Simulation summary

MgBe₅N₄ (R3m, #160)
functional: r²SCAN
volume: 7.2 Å³/atom

Sb₄As₂Te₃ (P3̄m1, #164)
functional: r2SCAN+rVV10
net magnetic moment: 0.00 μB/atom

MoMn₄C₂ (Cmcm, #63)
functional: r²SCAN
shear modulus: 79 GPa
Young's modulus: 193 GPa

Be3N2 (R-3c)
functional: r²SCAN
computed least direct gap: 4.99 eV
measured: Be3N2 (Ia-3): band gap 3.8 eV (film, ellipsometry)

CuMgNiCoSe₄ (P3m1, #156)
functional: r2SCAN+rVV10
formation energy: -0.55 eV/atom

PI₃(0001) surface (P6₃, #173)
functional: r²SCAN
surface energy: 0.04 J/m2

Zr₃Mn₂RuO (F4̄3m, #216)
functional: a learned potential, on a structure that the potential relaxed and DFT didn't
volume by a learned potential, on a structure that it relaxed and DFT didn't: 15.13 Å³ per atom
formation energy by a learned potential, on a structure that it relaxed and DFT didn't: -1.057 eV per atom
energy above rivals by a learned potential, on a structure that it relaxed and DFT didn't: 61 meV per atom

RbCdInBi₂ (P2/m, #10)
functional: r2SCAN+rVV10
volume: 36.1 Å³/atom